[r2SCAN meta-GGA] CuGaO2 (Pna21), (100) surface, 5.3 Å film: surface formation energy = 0.66 J m⁻²
[GGA-PBEsol] O3-NaCoO2 (R-3m) (remark: doubtful): static dielectric constant κ = 11.0
[PBE+D3(BJ)] MoVS4 (P-6m2): cell parameter a = 3.144 Å, unit cell dimension c = 11.82 Å
[r2SCAN+D4] thorium silicate (I4_1/amd), neutral interstitial O, 36-atom supercell, referenced to the pure elements: ΔEf = 1.56 eV
[GGA-PBE] Ga3AlP4 (Amm2): ΔHf = -0.48 eV atom⁻¹
[PET-MAD-S 1.6 (machine-learned potential)] Zr8SiCN6 (C2/m): incompressibility = 202 GPa
[r2SCAN meta-GGA] Ti2Mo2C3Si (P6_3/mmc), Hf replacing Mo, 25% Hf doping: density of states within about 0.4 eV of the Fermi energy = 0.367 states/eV per atom
[PBE+D3] Mg3Cd, (111) film, about 8 Å thick: work function = 3.88 eV
[GGA-PBEsol] GdYN2 (P4/mmm): density of states within about 0.2 eV of the Fermi energy = 0.039 states/eV per atom, spin polarization near EF = 62.19 %, maximum atom-resolved spin moment = 6.786 μ_B
[GGA-PBE] CaF2 (Fm-3m), O substituting for F, 1 in 16: substitutional energy = 4.55 eV
[PET-OMat-S (machine-learned potential)] (110)-oriented TiRhCoAl surface (P4mm), 8.5 Å slab: surface formation energy = 1.71 J m⁻²
[GGA-PBEsol] ZrTiN2 (P4/mmm): density of states within about 0.2 eV of the Fermi energy = 0.408 states/eV per atom
[GGA-PBEsol] (010)-oriented orthorhombic barium fluoride surface, 6.2 Å slab: valence band maximum below the vacuum level = 6.30 eV
[GGA-PBEsol] BaAl4 (I4/mmm), K replacing Ba, substituted fraction x = 1/5: substitutional energy = 1.57 eV
[Stillinger-Weber (force field)] Zn6TeS2Se3 (C2): speed of sound (shear waves, polycrystal) = 2.583 km/s, ΘD (elastic) = 303.2 K
[DFT-LDA] RuIr (R-3m), (11-20) surface, 5.4 Å film: work function = 4.91 eV
[GGA-PBEsol] nonacobalt octasulfide (I4/mmm), P replacing S (5-fold site), substituted fraction x = 1/16: cell parameter a = 6.808 Å, unit cell dimension c = 9.666 Å, mean distance between the dopant and its 5 nearest neighbours = 2.212 Å, relative variation of the volume per atom = -0.107 %
[DFT-LDA] ScZnAlO4 (R3m), Mg replacing Sc, substituted fraction x = 1/4: cell parameter a = 3.167 Å, unit cell dimension c = 25.15 Å, mean distance between the dopant and its 6 nearest neighbours = 2.101 Å, relative variation of the volume per atom = -0.890 %
[non-SCC DFTB+LJ (tight binding)] BN (P-6m2), sheet, 2 layers: calculated direct band gap = 3.935 eV [experimental value: BN (hexagonal (layered), P63/mmc): smallest direct gap 6.42 eV (film, 300 K, photocurrent excitation spectroscopy)]
[GGA-PBEsol] (001)-oriented FeCo2 surface (Cmcm), 4.1 Å slab: surface formation energy = 2.45 J m⁻²
[r2SCAN meta-GGA] libethenite HCu2PO5 (remark: doubtful: it includes the strain energy of another functional's geometry): ΔHf = -1.49 eV atom⁻¹ [experimental value: formation enthalpy -1384 kJ/mol (powder, 298.15 K, acid-solution calorimetry in 5 N HCl)]
[MACE-MPA-0 (machine-learned potential)] ZrWN2 (P3), neutral Zr vacancy (6-fold site), 36-atom cell, from the pure elements: ΔEf = 2.79 eV
[GGA-PBEsol] Hf2Zr2CN3 (R-3m), W replacing Zr, substituted fraction x = 1/8: substitutional energy = 3.69 eV
[GGA-PBE] V2HfMoO8 (Cmmm), Nb replacing vanadium, substituted fraction x = 1/4: density of states within about 0.4 eV of the Fermi energy = 0.376 states/eV per atom, spin polarization near EF = 82.23 %, net μ_spin per cell = 8.002 μ_B, maximum atom-resolved spin moment = 1.589 μ_B